Simulation summary

| formula | space group | method | orientation-averaged CLTE at room temperature calculated with r²SCAN+U [ppm/°C] | mean α_L (r²SCAN+U, 300–1000 K) [ppm/°C] | thermodynamic Grüneisen parameter at room temperature from r2SCAN with a Hubbard U correction | product of volumetric thermal expansion coefficient and isothermal bulk modulus at room temperature (r2SCAN+U) [MPa/K] | experiment |
|---|---|---|---|---|---|---|---|
| CrBO3 | Pnma | r2SCAN+U, quasi-harmonic to first order | 4.5 | 6.1 | 0.95 | 2.61 | CrBO3 (R-3c): linear thermal expansion coefficient 6 10⁻⁶/K (powder, 295 to 903 K, high-temperature X-ray diffraction) |
| Ti2VO5 | C2/c | r2SCAN+U, quasi-harmonic to first order | 5.4 | 6.7 | 1.01 | 2.94 | - |